Calculated properties

[GGA-PBE] OS5Y4 (Cm, #8): volume per atom = 22.1 Å³/atom
[SevenNet-0 (machine-learned potential)] Pt5Y (P6/mmm, #191): E_f = -0.67 eV atom⁻¹
[AM05] Ba2PCl (R-3m), +3% biaxial strain in the (10-10) plane, other dimensions held: strain-induced change in total energy = 12.18 meV per atom, mean in-plane stress (negative in compression) = 1.714 GPa
[GW (G0W0@PBE)] LaOF (F-43m): theoretical direct band gap = 7.255 eV
[LDA] AgCuIn4 (I422, #97): volume per atom = 19.6 Å³/atom
[PET-OMAD-S (machine-learned potential)] NbTa (Cmmm, #65) (remark: without LO-TO splitting): highest phonon wavenumber at q = 0 (without LO–TO splitting) = 169 cm^-1
[GGA-PBEsol] Se2V, atomically thin sheet: WF = 5.49 eV
[r²SCAN] Ge5Pb2Si5 (P3m1, #156): E_f = 0.18 eV atom⁻¹
[PBE+D3(BJ)] SnSSe (P2/m): VRH shear modulus G = 21.19 GPa, aggregate Young's modulus Y (VRH) = 52.75 GPa
[PBE+D3(BJ)] CaH2O2 (P-3m1, #164): lowest Γ-point phonon frequency excluding acoustic modes (imaginary reported as negative) = 249.8 cm^-1, average high-frequency dielectric constant = 2.734, direction-averaged n(0) = 1.654 [observed: refractive index 1.575 (portlandite, at 589 nm)]
[rev-vdW-DF2] SSeSn4Te2 (Pm, #6): theoretical density = 5.855 g cm⁻³, mean nearest-neighbour distance = 2.923 Å, cell length a = 4.465 Å, cell length b = 4.340 Å, unit cell dimension c = 12.31 Å, angle between the a and c axes of the conventional cell = 91.02 deg
[GGA-PBEsol] Bi2S3, atomically thin sheet, strained -2% along both in-plane axes: E_vac − E_VBM = 5.77 eV
[GGA-PBE] DyLuNi12P7 (P-6, #174): volume per atom = 12.3 Å³/atom
[GGA-PBEsol] HfSi3O8 (P2/m): volume per atom = 8.9 Å³/atom
[GGA-PBE] MgO, atomically thin sheet: largest normal-mode wavenumber at the simulation cell's Brillouin-zone center = 635.2 cm^-1
[r2SCAN+D3(BJ)] cubic Cl3CsPb (Pm-3m, #221): C44 = 5.41 GPa, Poisson's ratio (Voigt–Reuss–Hill average) = 0.317, polycrystalline longitudinal elastic wave velocity vl = 3.138 km/s, aggregate shear-wave velocity VS = 1.624 km/s, θD from the mean sound velocity = 164.4 K [observed: C44 5.04 GPa (by ultrasound), Poisson's ratio 0.373 (cubic perovskite, 323 K, Hill average of single-crystal constants, pulse ultrasonic elastic constants), longitudinal speed of sound 2.594 km/s (cubic perovskite, 323 K, isotropic Hill average from single-crystal constants, pulse ultrasonic elastic constants), transverse speed of sound 1.166 km/s (cubic perovskite, 323 K, isotropic Hill average from single-crystal constants, pulse ultrasonic elastic constants), Debye temperature 119 K (cubic perovskite, 323 K, from elastic constants, from Hill average velocities, pulse ultrasonic elastic constants)]
[rev-vdW-DF2] Mo3SeTe7W (P3m1, #156): electron band mass = 0.82 m0
[vdW-DF-C09] tetragonal perovskite BaO3Ti, -3% axial strain in the [001] direction: volume per atom = 12.5 Å³/atom [observed: unstrained BaO3Ti (P4mm): volume 12.85 Å³/atom (diffraction)]
[PBE+D3(BJ)] BiSn (Fm-3m), -1% uniaxial strain along [110] (remark: doubtful: the k-mesh, or the interpolation on it, may be too coarse): DOS near EF (about ±0.2 eV) = 0.564 states/eV per atom, ⟨vF⟩ = 13.02 10⁵ m/s
[PW91] S4TaW, atomically thin sheet: DOS near EF (about ±0.2 eV) = 0.411 states/eV per atom
[GGA-PBEsol] LiNaO4 (P2/m, #10): cell length a = 3.998 Å, cell length b = 3.309 Å, unit cell dimension c = 4.888 Å, theoretical density = 2.412 g cm⁻³, mean nearest-neighbour distance = 1.616 Å, angle between the a and c axes of the conventional cell = 90.55 deg
[MACE-MPA-0 (machine-learned potential)] LuNbO8TaY (P2, #3): volume per atom = 12.4 Å³/atom
[PET-OMAD-S (machine-learned potential)] CdMg3Se2Te2 (Pm): E_f = -0.85 eV atom⁻¹
[GGA-PBEsol] ZrHfMo4N6 (P-3m1), -2% uniaxial strain along [0001]: cell length a = 2.911 Å, unit cell dimension c = 16.89 Å, theoretical density = 9.884 g cm⁻³, mean nearest-neighbour distance = 2.175 Å, shortest Hf–X distance (X in the first shell) = 2.227 Å, longest Hf bond length in the first coordination shell = 2.227 Å